A neutral oxygen vacancy in ScBaO<sub>2</sub>I (#63) (30-atom cell) was studied in GGA-PBEsol, where its calculated widest gap near the Fermi level equals 2.590 eV and its calculated gap between filled and empty levels equals 0.265 eV. Within GGA-PBE, mercury on the indium site in AlGa<sub>2</sub>InO<sub>6</sub> (#146) (1 in 4) is found to have a calculated widest gap near the Fermi level of 1.828 eV and a calculated gap between filled and empty levels of 0.000 eV. Within GGA-PBE, the neutral selenium self-interstitial in Sc<sub>2</sub>O<sub>2</sub>Se (#139) (25-atom cell) is found to have a calculated widest gap near the Fermi level of 0.834 eV and a calculated gap between filled and empty levels of 0.834 eV. Within GGA-PBEsol, ordered GeTe<sub>0.5</sub>Se<sub>0.5</sub> (#160) is found to have a calculated widest gap near the Fermi level of 0.416 eV and a calculated gap between filled and empty levels of 0.416 eV. InTe (#187) was studied in r2SCAN+D4, where its calculated widest gap near the Fermi level equals 0.588 eV and its calculated gap between filled and empty levels equals 0.588 eV. As measured, InTe (tetragonal TlSe-type, I4/mcm) has a band gap of 0.4 eV (77 K, scanning tunnelling spectroscopy). Within PBE+D3, tin on the gallium site (6-fold site) in AlGaO<sub>3</sub> (#8) (25% Sn) is found to have a calculated widest gap near the Fermi level of 2.220 eV and a calculated gap between filled and empty levels of 0.000 eV. In experiments on AlGaO3 (alloy, R-3c), the band gap is 6.45 eV (film, XPS energy-loss onset). Within PBE+D3(BJ), ordered CdS<sub>0.6</sub>Se<sub>0.4</sub> (#8) is found to have a calculated widest gap near the Fermi level of 0.610 eV and a calculated gap between filled and empty levels of 0.610 eV. Al substituting for In in Sc3InN4 (Cmmm) (1 in 4) was studied in LDA (VWN), where its calculated widest gap near the Fermi level equals 0.559 eV and its calculated gap between filled and empty levels equals 0.559 eV. Within GGA-PBEsol, In substituting for Pb in Pb2ZrTiO6 (Pmm2) (1 in 8) is found to have a calculated widest gap near the Fermi level of 0.765 eV and a calculated gap between filled and empty levels of 0.235 eV. Within B3LYP, PdKCsBr<sub>4</sub> (#47) (remark: doubtful) is found to have a calculated widest gap near the Fermi level of 3.070 eV. Within LDA, a neutral O vacancy (next to 4 Cd and 2 Mg) in Mg2CdO3 (I4/mmm) (30-atom cell) is found to have a calculated widest gap near the Fermi level of 1.544 eV and a calculated gap between filled and empty levels of 1.544 eV. Within GGA-PBE, a neutral sulfur vacancy in ZnCdSSe (#160) (28-atom cell) is found to have a calculated widest gap near the Fermi level of 2.104 eV and a calculated gap between filled and empty levels of 2.104 eV. Experimentally, Cd0.5Zn0.5S0.5Se0.5 (wurtzite, P63mc) has a band gap of 2.45 eV (film, 300 K, optical transmission). A neutral zinc vacancy (site 1 of 2) in 4H-ZnS (under +1.6% of biaxial strain in the (0001) plane, 32-atom cell) was studied in GGA-PBEsol (remark: doubtful: the moment doesn't fit the electron count, so bands are partly filled on this k-mesh), where its calculated widest gap near the Fermi level equals 1.986 eV and its calculated gap between filled and empty levels equals 0.000 eV. In experiments on undoped ZnS (4H, P63mc), the band gap is 3.85 eV. Mg8Zn4O11Cl (P3m1) was studied in r2SCAN0, where its calculated widest gap near the Fermi level equals 3.701 eV and its calculated gap between filled and empty levels equals 0.000 eV. Within PBE0, the neutral lithium interstitial in wurtzite MgTe (#186) (36-atom cell) is found to have a calculated widest gap near the Fermi level of 2.250 eV, a calculated gap between filled and empty levels of 0.912 eV, a net spin moment of the cell of 1 μB and a largest spin moment on one atom of 0.033 μB. In the lab, undoped MgTe (β, wurtzite, P63mc) shows a band gap of 3.49 eV (direct). Within PBE0, ordered HgSe<sub>0.5</sub>Te<sub>0.5</sub> (#156) is found to have a calculated widest gap near the Fermi level of 0.925 eV and a calculated gap between filled and empty levels of 0.925 eV. AlGa<sub>4</sub>InP<sub>6</sub> (#156) was studied in TASK, where its calculated widest gap near the Fermi level equals 1.923 eV and its calculated gap between filled and empty levels equals 1.923 eV. Within optB88-vdW, tantalum on the tungsten site in ordered W<sub>0.5</sub>Mo<sub>0.5</sub>O<sub>3</sub> (#6) (1 in 4) is found to have a calculated widest gap near the Fermi level of 1.134 eV and a calculated gap between filled and empty levels of 0.073 eV. ordered Ga<sub>0.5</sub>Al<sub>0.5</sub>As (#156) (under -0.8% of biaxial strain in the (0001) plane) was studied in GGA-PBE, where its calculated widest gap near the Fermi level equals 0.788 eV and its calculated gap between filled and empty levels equals 0.788 eV. A neutral O vacancy (site 1 of 3) in GeSi3O8 (Cmmm) (24-atom cell) was studied in MS2, where its calculated widest gap near the Fermi level equals 3.385 eV and its calculated gap between filled and empty levels equals 3.385 eV. A neutral arsenic vacancy (site 4 of 5) in Al<sub>6</sub>PAs<sub>5</sub> (#156) (48-atom cell) was studied in HSE, where its calculated widest gap near the Fermi level equals 0.512 eV and its calculated gap between filled and empty levels equals 0.000 eV. Within r2SCAN+rVV10, a neutral selenium vacancy in a sheet of GaInSeTe (36-atom cell) is found to have a calculated widest gap near the Fermi level of 0.488 eV and a calculated gap between filled and empty levels of 0.488 eV. Within GGA-PBEsol, the neutral Vac_C defect (next to 3 Ga and 1 V) in rhombohedral GaVC2 (R3m, rhombohedral) (periodic cell with 28 atoms) (remark: doubtful: the moment doesn't fit the electron count, so bands are partly filled on this k-mesh) is found to have a calculated widest gap near the Fermi level of 0.559 eV and a calculated gap between filled and empty levels of 0.000 eV. Within r²SCAN, indium on the lead site (5-fold site) in lanarkite (Pb<sub>2</sub>SO<sub>5</sub>) (12.5% In) is found to have a calculated widest gap near the Fermi level of 1.310 eV and a calculated gap between filled and empty levels of 1.232 eV.